First-principles data

Task: estimate the DFT-r2SCAN result for VPd$_{12}$Zn$_{3}$ (P4/mmm).
Answer: atomic volume 15 Å³ per atom

Q: What does r²SCAN+U give for Ba$_{4}$MgPu$_{3}$O$_{12}$ (C2/m)?
A: The atomic volume is 16 Å³ per atom.

Task: estimate the r²SCAN+rVV10 result for Na$_{2}$TlBiCl$_{6}$ (R3).
Answer: atomic volume 28 Å³ per atom

Q: What does DFT-r2SCAN give for BaPd$_{3}$Sb$_{2}$ (C2/m)?
A: The atomic volume is 24 Å³ per atom.

Q: What does r²SCAN+rVV10 give for NaCSO$_{3}$Cl$_{3}$·H$_{2}$O (P2$_{1}$/c)?
A: The atomic volume is 15 Å³ per atom.
In the lab, it shows a volume of 15.99 Å³/atom (291 K, diffraction).

Task: estimate the r²SCAN+rVV10 result for CsTlHgCl$_{4}$ (P2$_{1}$/m).
Answer: atomic volume 31 Å³ per atom

Task: estimate the DFT-r2SCAN result for Ca$_{2}$Ni$_{21}$B$_{6}$ (Fm$\bar{3}$m).
Answer: atomic volume 10 Å³ per atom

Q: What does DFT-r2SCAN give for Pd8Se (I4/mmm)?
A: The atomic volume is 15 Å³ per atom.

Task: estimate the r²SCAN+U+rVV10 result for RbMoBr$_{6}$ (C2/c).
Answer: atomic volume 33 Å³ per atom

Q: What does DFT-r2SCAN give for Sc$_{3}$Zr$_{3}$MnSb$_{2}$ (P$\bar{6}$2m)?
A: The atomic volume is 22 Å³ per atom.

Q: What does DFT-r2SCAN give for Y$_{2}$ScRhGa$_{3}$Ge$_{2}$ (Amm2)?
A: The atomic volume is 19 Å³ per atom.

Task: estimate the DFT-r2SCAN result for P4ON6 (Pnnm).
Answer: atomic volume 13 Å³ per atom

Q: What does DFT-r2SCAN give for HfCuSi (P4/nmm)?
A: The atomic volume is 15 Å³ per atom.

Task: estimate the DFT-r2SCAN result for TaPd$_{4}$Cu (C2/m).
Answer: atomic volume 15 Å³ per atom

Task: estimate the DFT-r2SCAN result for TiNb5Ir2 (P-4m2).
Answer: atomic volume 17 Å³ per atom

Task: estimate the DFT-r2SCAN result for Zn$_{2}$Ga$_{8}$Al$_{3}$ (Cmmm).
Answer: atomic volume 18 Å³ per atom

Task: estimate the DFT-r2SCAN result for Mg$_{3}$NiPd$_{2}$ (P$\bar{3}$m1).
Answer: atomic volume 15 Å³ per atom

Task: estimate the DFT-r2SCAN result for LaPt$_{2}$Si$_{2}$ (P4/nmm).
Answer: atomic volume 18 Å³ per atom

Task: estimate the r²SCAN+rVV10 result for La4B4ICl4 (C2/m).
Answer: atomic volume 23 Å³ per atom

Q: What does DFT-r2SCAN give for Cu$_{2}$Au$_{8}$Al$_{3}$ (Cmmm)?
A: The atomic volume is 17 Å³ per atom.

Task: estimate the DFT-r2SCAN result for Na$_{3}$Tm$_{2}$YO$_{6}$ (C2/m).
Answer: atomic volume 13 Å³ per atom

Q: What does DFT-r2SCAN give for Sr$_{6}$Mg$_{5}$In (Cmmm)?
A: The atomic volume is 36 Å³ per atom.

Task: estimate the r²SCAN+rVV10 result for Tl2YBiS4 (P2/m).
Answer: atomic volume 26 Å³ per atom

Task: estimate the r²SCAN+U result for LaNi2O4 (C2/c).
Answer: atomic volume 12 Å³ per atom

Task: estimate the DFT-r2SCAN result for YPaPu$_{2}$N$_{4}$ (P2/m).
Answer: atomic volume 15 Å³ per atom

Task: estimate the r²SCAN+rVV10 result for CsRbHfTe$_{3}$ (C2/c).
Answer: atomic volume 42 Å³ per atom

Task: estimate the DFT-r2SCAN result for Ta$_{2}$PtAl (P4mm).
Answer: atomic volume 16 Å³ per atom

Task: estimate the r²SCAN+rVV10 result for KTlSiSeS$_{2}$ (C2/m).
Answer: atomic volume 27 Å³ per atom

Task: estimate the DFT-r2SCAN result for HfNiPdGa (F$\bar{4}$3m).
Answer: atomic volume 15 Å³ per atom

Q: What does DFT-r2SCAN give for Ta$_{2}$NiRh (I4/mmm)?
A: The atomic volume is 15 Å³ per atom.

Q: What does DFT-r2SCAN give for LaCu$_{2}$Ag (Cmcm)?
A: The atomic volume is 20 Å³ per atom.

Q: What does DFT-r2SCAN give for CsLiSi$_{2}$O$_{5}$ (P2$_{1}$)?
A: The atomic volume is 14 Å³ per atom.